First-principles data

[PET-OMat-S (machine-learned potential)] hexagonal V2ScN2Br (P-6m2), +4.5% uniaxial strain along [1-100]: volume = 13.7 Å³ per atom
[GGA-PBEsol] orthorhombic Ru2SrBaO6 (Amm2), -0.5% uniaxial strain along [001]: volume = 12.5 Å³ per atom
[MS2] ZrTaTi2Si4 (Pmmm): density of states within about 0.2 eV of the Fermi level = 0.519 states/eV per atom
[PET-OMat-S (machine-learned potential)] rhombohedral MnLiS2 (R-3m), -0.75% biaxial strain in the (10-10) plane (remark: not the ground state): energy relative to the unstrained cell = 0.310 meV/atom, mean in-plane stress, positive in tension = -0.355 GPa
[PET-OMAD-S (machine-learned potential)] MgHg2Se3 (Immm): lowest optical phonon at the zone centre (negative if imaginary) = 36.33 cm⁻¹
[GGA-PBE] orthorhombic InCdScO4 (Imma), +1.5% uniaxial strain along [100]: hole mass (harmonic mean over directions) = 2.377 m_e, energy relative to the unstrained cell = 1.331 meV/atom, uniaxial stress, positive in tension = 2.162 GPa
[GGA-PBE] hexagonal SnSiC2 (P63mc), -1.5% uniaxial strain along [0001], other dimensions held: energy relative to the unstrained cell = 3.801 meV/atom, uniaxial stress, positive in tension = -6.165 GPa
[HSE06+D3(BJ)] orthorhombic GeSiO4 (C2221), +0.5% biaxial strain in the (010) plane: theoretical band gap = 6.31 eV
[GGA-PBEsol] 2H-GaSb, +1% biaxial strain in the (0001) plane, other dimensions held (remark: without LO-TO splitting): highest zone-center phonon frequency = 215 cm⁻¹ [observed: GaSb (F-43m): highest zone-centre phonon 226 cm⁻¹ (by Raman scattering, on a bulk sample)]
[GGA-PBE] rhombohedral SiTiN2 (R-3m), at 15 GPa: volume = 8.3 Å³ per atom
[revPBE] trigonal Zn4CdMgO6 (P3m1): formation energy = -1.52 eV per atom
[MACE-MPA-0+D3(BJ) (machine-learned potential)] tetragonal ZrAl2CaO6 (I-42m): formation energy = -3.28 eV per atom
[HSE06@PBE] cristobalite-type BAsO4, +3% biaxial strain in the (110) plane, other dimensions held: theoretical band gap = 6.38 eV
[GGA-PBE] trigonal Zn2SeTe (P3m1): volume = 26.6 Å³ per atom
[r2SCAN+rVV10] hexagonal MoVS2Se2 (P-6m2), +2.4% biaxial strain in the (0001) plane: net magnetic moment = 0.17 μB per atom
[PBE+D3(BJ)] Bi2Sb2S3Te3 (Cm): theoretical smallest direct gap = 0.478 eV
[GW (G₀W₀@PBE)] BaCdF4 (R-3m): theoretical band gap = 6.49 eV
[PET-OMat-S (machine-learned potential)] orthorhombic KB2C6 (Amm2): lowest optical phonon at the zone centre (negative if imaginary) = -67.79 cm⁻¹
[LDA] hexagonal InPtCe (P-62m), +1% biaxial strain in the (0001) plane: strain normal to the (0001) plane = -1.373 %
[SevenNet-0 (machine-learned potential)] GeSi2N4 (R3m): volume = 9.0 Å³ per atom
[LDA] L11 CuPt (R-3m), -1% biaxial strain in the (0001) plane: mean Fermi velocity = 7.997 10⁵ m/s, energy relative to the unstrained cell = 4.258 meV/atom, mean in-plane stress, positive in tension = -4.841 GPa
[PET-OMat-S (machine-learned potential)] TiMoN2 (R-3m): shear modulus (Hill average) = 95.06 GPa, Young's modulus (Hill average) = 259.0 GPa, elastic constant C11 = 434.9 GPa, elastic constant C12 = 236.9 GPa, elastic constant C13 = 276.0 GPa, elastic constant C33 = 374.6 GPa
[PBE+D3(BJ)] monoclinic Al3GaAsSb3 (Cm), -1% biaxial strain in the (100) plane: hole mass (harmonic mean over directions) = 0.150 m_e
[SevenNet-0 (machine-learned potential)] tetragonal InBiO2S (I4mm): lowest optical phonon at the zone centre (negative if imaginary) = -109.8 cm⁻¹
[SevenNet-l3i5 (machine-learned potential)] orthorhombic TaSbO5 (Cmcm): volume = 18.9 Å³ per atom
[LAK] tetragonal MoNb2O6 (P42/mnm) (remark: doubtful: it includes the strain energy of another functional's geometry): formation energy = -2.62 eV per atom
[PET-OMat-S (machine-learned potential)] rhombohedral PtCoSi2Ge2 (R-3m): bulk modulus = 128 GPa
[GGA-PBEsol] KLiTa2S6 (R3): volume = 20.6 Å³ per atom
[GGA-PBE] trigonal HfSiO4 (P-3m1) (remark: doubtful): theoretical band gap = 3.91 eV [observed: HfSiO4 (amorphous): band gap 6.0 eV]
[PW91] wurtzite InN (remark: without LO-TO splitting): highest zone-center phonon frequency = 529 cm⁻¹ [observed: InN (F-43m): highest zone-centre phonon 457 cm⁻¹ (film, Raman scattering)]
[GGA-PBEsol] nickeline (NiAs) (P63/mmc): density of states within about 0.2 eV of the Fermi level = 0.553 states/eV per atom, mean Fermi velocity = 5.823 10⁵ m/s, melting point = 1164 K [observed: melting point 1241 K]
[GGA-PBE] S3Br, two-dimensional structure: electron affinity = 5.07 eV